Co3Se4O10Cl2 [C2/m], neutral oxygen-site vacancy (VO) (site 2 of 3), 38 atoms per supercell | r2SCAN+rVV10 | net magnetic moment of the simulation cell (spin only) 18 μB | largest atomic spin magnetic moment 2.636 μB
V2LaSi2C [P4/mmm], lead incorporated on the silicon sublattice (Pb_Si), site fraction 1/8 | DFT-HSE06 | substitution energy E_sub 1.91 eV
CdSiP2 (cadmium silicon phosphide) [I-42d], tungsten incorporated on the cadmium sublattice (WCd), site fraction 1/8 | DFT-r2SCAN | a 5.624 Å | cell parameter along the c axis 10.62 Å | average of the 4 shortest interatomic distances from the doping site 2.363 Å | change in cell volume per atom -1.162 %
Ta8Au [I4/mmm], (110) surface, 20.4 Å film | r2SCAN+SOC | DOS within ~0.2 eV of EF 0.904 states/eV per atom
NiCoAs(110) slab [F-43m], d_slab = 7.6 Å | DFT-r2SCAN | computed band gap 0.00 eV
PbMgSnSe3 [C2] | DFT-r2SCAN | optical transition energy (median) 3.123 eV
Al2B4SbPAs4 [Cm] | DFT-r2SCAN | estimated Vickers hardness (empirical correlation) 12.11 GPa | longitudinal acoustic velocity (polycrystalline average) 6.866 km s⁻¹ | polycrystalline shear wave velocity 4.221 km s⁻¹ | Debye temperature (elastic) 540.5 K
LiCl (lithium chloride) [F-43m], (110) surface, d_slab = 3.8 Å | SCAN+rVV10 | computed minimum direct band gap 6.779 eV; vs expt.: bulk LiCl (Fm-3m): band gap 9.4 eV